Simulation summary

With GGA-PBEsol, we obtain for BiTlCs₂F₆ [Fm3̄m, cubic] (remark: doubtful; without LO-TO splitting) a highest zone-center phonon of 442 cm-1.

With GGA-PBEsol, we obtain for MoHfCN [P3m1, trigonal] (-1% (0001) biaxial strain) a lattice constant a of 2.942 Å, a lattice constant c of 5.758 Å, a density of 11.56 g/cm³, a mean distance to the nearest neighbour of 2.188 Å, a shortest distance from Mo to its first shell of neighbours of 2.147 Å and a longest distance from Mo to its first shell of neighbours of 2.169 Å.

Experiment gives Be (30-layer polytype, P63/mmc) a Poisson's ratio of 0.08 (polycrystal, grade O-30H, contains minor BeO). Experiment gives Be (70-layer polytype, P63/mmc) a Young's modulus of 289 GPa (polycrystal, grade I-70H). Experiment gives Be (P63/mmc) a shear modulus of 145 GPa (298 K), a longitudinal speed of sound of 12.89 km/s (isotropic) and a transverse speed of sound of 8.71 km/s. With GGA-PBE, we obtain for fcc beryllium a density of states within about 0.2 eV of the Fermi level of 0.092 states/eV per atom, a shear modulus (Hill average) of 124.4 GPa, a Young's modulus (Hill average) of 285.1 GPa, a Poisson's ratio (Hill average) of 0.146, a longitudinal speed of sound in a polycrystal of 12.49 km/s and a transverse speed of sound in a polycrystal of 8.046 km/s.

With rev-vdW-DF2, we obtain for Mo₂WNbS₈ [Pmm2, orthorhombic] ([100] axis strained uniaxially by +0.8%) a lattice constant a of 3.237 Å, a lattice constant b of 12.16 Å, a lattice constant c of 5.554 Å, a density of 5.508 g/cm³, a mean distance to the nearest neighbour of 2.420 Å and a shortest distance from Nb to its first shell of neighbours of 2.447 Å.

In experiments on ScNbO4 (monoclinic wolframite-type, P2/c) at ambient pressure, the band gap is 4.8 eV (powder, UV-vis diffuse reflectance). With r2SCAN meta-GGA, we obtain for scandium niobate [I4₁/a, tetragonal] (at a pressure of 5 GPa) a theoretical smallest direct gap of 4.113 eV.

As measured, unstrained Sr2RuO4 (K2NiF4 type, I4/mmm) has a = 3.87, c = 12.74 Å and a density of 5.911 g/cm³. With GGA-PBE, we obtain for layered perovskite distrontium ruthenate (+2% (100) biaxial strain) a lattice constant c of 13.14 Å, a density of 5.694 g/cm³, a mean distance to the nearest neighbour of 2.151 Å, a shortest distance from O to its first shell of neighbours of 1.909 Å, a longest distance from O to its first shell of neighbours of 2.119 Å and a strain normal to the (100) plane of -1.625 %.

With WC, we obtain for nickel monoboride [Cmcm, orthorhombic] a density of states within about 0.2 eV of the Fermi level of 0.284 states/eV per atom and a mean Fermi velocity of 4.752 10⁵ m/s.

Calculations on Si₆Ge₅Sn [P3m1, trigonal] with rev-vdW-DF2 (remark: doubtful: it includes the strain energy of another functional's geometry) yield a formation energy of 0.08 eV/atom.

Calculations on Li2GeO3 [Cmc21] (+0.5% biaxial strain in the (010) plane) with GGA-PBE (remark: doubtful) yield a hole mass (harmonic mean over directions) of 2.952 m_e.

Calculations on a free-standing 2D crystal of vanadium disulfide (in-plane uniaxial ε = +1.5%, ⊥ shortest lattice translation) with DFT-LDA yield a density of states within about 0.2 eV of the Fermi level of 0.744 states/eV per atom, a spin polarisation near the Fermi level of -17.42 % and a largest spin moment on one atom of 0.592 μB.

Calculations on FeCdTe₂ [P4̄m2, tetragonal] (ε_biax = +3% in the (001) plane, all other strains zero) with GGA-PBE yield a magnetic moment of 0.00 μB/atom.

Calculations on MoW₃S₂Se₆ [P3m1, trigonal] ([11̄00] axis strained uniaxially by -2%) with GFN1-xTB (tight binding) yield a theoretical band gap of 1.00 eV.